With PET-OMAD-S (machine-learned potential), we obtain for ordered Hf0.5Zr0.5 in P-6m2 an atomic volume of 22.1 A^3/atom. With PBE+D3(BJ), we obtain for ordered Cd0.25Mg0.75Te in Cm a computed bandgap energy of 1.84 eV. When Cd0.25Mg0.75Te (alloy, F-43m) is measured, the band gap is 2.8 eV (film). Calculations on TlScO2 in R-3m with PET-OMat-S (machine-learned potential) (remark: without LO-TO splitting) yield a top zone-centre optical mode of 485 1/cm. With PBE+D3(BJ), we obtain for ordered W0.25Mo0.75S2 in Imm2 (+2% (010) biaxial strain) a maximum first-shell S–neighbour separation r_max of 2.422 Å and a lattice strain perpendicular to the (010) planes of -0.641 %. Calculations on ordered Hf0.5Zr0.5N in P-6m2 (-3% [0001] uniaxial strain) with DFT-r2SCAN yield a length of lattice vector a of 3.177 Å, a lattice parameter c of 21.16 Å, a density ρ of 10.69 g/cm3, a mean nearest-neighbor separation of 2.255 Å, a shortest N nearest-neighbour distance of 2.244 Å and a maximum first-shell N–neighbour separation r_max of 2.278 Å. Calculations on ordered GeSe0.5Te0.5 in R-3m with HSE06@PBE yield a computed bandgap energy of 0.44 eV. Calculations on Ga2NAs in R3m with PET-OMat-S (machine-learned potential) yield a ΔE_f of -0.09 eV per atom. Calculations on BaSrHfSnO6 in Pmmm (-1.6% [010] uniaxial strain) with DFT-r2SCAN yield a computed minimum direct band gap of 4.438 eV.